According to PBEsol, YTeF in P-6m2 has an E_form of -2.61 eV per atom.
At the LDA level, Cd4HgSeTe4 in R3m, no. 160 (+0.75% biaxial strain in the (0001) plane) (remark: doubtful: the gap is so narrow that the bands may be crossed or inverted) shows a calculated minimum vertical band gap of 0.022 eV.
According to PBEsol, AlGaS2Te in Cc, no. 9 has a bulk elastic modulus of 28 GPa.
At the AM05 level, BaCuP3Si2 in P21/m, no. 11 shows an E_form of -0.51 eV per atom.
Experimentally, CoFe2Si (F-43m) has a saturation moment per atom of 1.22 μB (polycrystal, 5 K, SQUID magnetometry at 5 T). According to r²SCAN+rVV10, CoFe2Si in C2/m, no. 12 has a magnetic moment per atom of 1.46 μB per atom.
At the PBEsol level, Al2CuW in P4/mmm, no. 123 shows a volumetric mass density of 8.914 g cm⁻³, a mean NN distance of 2.631 angstrom, a cell parameter a of 2.721 angstrom, a unit cell dimension c of 7.583 angstrom and an average nearest-neighbor distance at the 12-coordinate Al site of 2.709 angstrom.
At the PET-OMat-S (machine-learned potential) level, In2Sc3Te6Tl in C2/m, no. 12 shows a Hill-averaged shear modulus GH of 20.54 GPa, a Young's modulus E in the Hill approximation of 50.83 GPa, a frequency of the highest optical mode at Γ in the computed cell of 227.5 cm^-1, a ΔE_mix vs. R-3m ScInTe2 and R-3m ScTlTe2 of 0.985 meV per atom, a Poisson's ratio (Hill) of 0.237 and a longitudinal wave velocity of the polycrystalline aggregate of 3.190 km/s.
As measured, O2Si (amorphous, fused silica) has a band gap of 9.0 eV (298 K). According to HSE12s, moganite (O2Si) has a calculated Eg of 8.05 eV.
At the r²SCAN level, PbSiO3 in Pm-3m (-3% biaxial strain in the (001) plane) (remark: without LO-TO splitting) shows a top zone-centre optical mode of 650 cm^-1.
According to r²SCAN, Hf2S in P63/mmc, no. 194 (+2.4% biaxial strain in the (10-10) plane) (remark: without LO-TO splitting) has a top zone-centre optical mode of 291 cm^-1.
According to PET-OMAD-S (machine-learned potential), Ge2TaTi3 in I4mm, no. 107 has a minimum optical phonon frequency ω_min at the Γ point (imaginary modes negative) of 100.7 cm^-1.
According to r²SCAN+D3(BJ), kesterite Cu2ZnSnSe4 in I-4 (-1% uniaxial strain along [001]) has a total energy per atom referenced to zero strain of 0.318 meV per atom and a uniaxial tensile stress (negative in compression) of -0.445 GPa.
At the Tersoff (force field) level, ordered Ge0.75Si0.25 in P-4m2, no. 115 (+1.5% uniaxial strain along [001]) shows a V/N of 22.1 Å³/atom.
In the lab, GeMn3 (I4/mmm) shows a saturation moment per atom of 0.23 μB (D0_22, 298 K, composition Mn3.4Ge). According to EV93, GeMn3 in I4/mmm, no. 139 (remark: not the ground state) has a magnetic moment per atom of 1.24 μB per atom.
Measurements on Cr2FeS4 (Fd-3m) at ambient pressure find a volume of 17.83 Å³/atom (diffraction). According to LDA, Cr2FeS4 in C2/m, no. 12 (at 3 GPa) has a V/N of 12.4 Å³/atom.
According to LDA, ordered CdS0.25Se0.75 in R3m, no. 160 (remark: without LO-TO splitting) has a top zone-centre optical mode of 281 cm^-1.